Simulation summary

* KTaMoO6 (Cmm2): LDA net spin moment 0.00 μB/atom
* B20 RhSi (P2_13): time-dependent r2SCAN main EELS peak energy (TDDFT) 23.9 eV
* LiGa2SbO6 (Pmn2_1): r²SCAN effective hole mass mh* along the direction of largest mass 11.71 m0, vertical energy spacing from the valence band edge to the next band below 0.24 eV, smallest vertical gap to the next band up among states near the conduction band edge 2.43 eV, minimum VB1–VB2 splitting over states near the VBM 0.08 eV, energy separation between the CBM and the opposite-spin conduction band edge 0.00 eV, magnitude of the exchange splitting of the valence band edge 0.00 eV
* MgGa (Pmma): r²SCAN spectral width of the hyperbolic region 0.00 eV, C* 6, lightness L* 91, red–green coordinate a* 3, b* 6, smallest principal plasma frequency ħω_p 5.87 eV
* SnWO4 (Cc): r²SCAN atomic volume 13.8 Å³ per atom; vs measured: SnWO4 (Pnna): volume 13.65 Å³/atom (diffraction)
* Rb3P4F3 (P2/m): r2SCAN+rVV10 with independent particles and HSE06's gap, where absorption reaches 1 per μm (remark: by direct transitions alone, 0.26 eV above the indirect gap) threshold energy hν for an absorption coefficient of 1 per micron 2.00 eV
* YHCl (P4/nmm): r2SCAN+rVV10, from the optical spectrum Drude plasma frequency 2.06 eV
* MgHfN2 (R-3m): PBEsol, Reuss's bound at 300 K Reuss-averaged bulk modulus at 300 K (PBEsol) 183 GPa
* RbAsH2 (C2): r²SCAN ε∞ (r2SCAN) 3.27
* RbInSe2 (I-42d): HSE theoretical electronic band gap 2.17 eV
* Dy3GaO6 (Cmc2_1): r²SCAN atomic volume 13.2 Å³ per atom; vs measured: volume 13.43 Å³/atom (diffraction)
* CaLa2GeCl4 (P-3m1): an independent-particle absorption spectrum (r2SCAN+rVV10, shifted to G0W0's gap) spread in the absorption edge across light polarizations 0.49 eV, photovoltaic efficiency limit for an absorber thickness of 500 nm 22.9 %, absorption coefficient at 1064 nm 17.24 per μm, birefringence at a wavelength of 1064 nm 0.472, optical constant n at 1064 nm 2.77, theoretical optical absorption edge minus bandgap 0.18 eV
* Rb2PtCl4F2 (I4/mmm): r2SCAN+rVV10 theoretical Kane energy at the minimum direct band gap 0.00 eV
* LiCaTl (Pnma): r²SCAN volumetric mass density 5.43 g cm⁻³, energy relative to the most stable decomposition products 19 meV per atom, cohesive energy 2.28 eV atom⁻¹, DOS at the Fermi level 0.51 per eV per atom
* SrPt2Zn3 (P6/mmm): r²SCAN net spin moment 0.00 μB/atom
* Cs2RbSbO3 (P2_13): r²SCAN volumetric mass density 4.68 g cm⁻³, energy relative to the most stable decomposition products 3 meV per atom, cohesive energy 3.53 eV atom⁻¹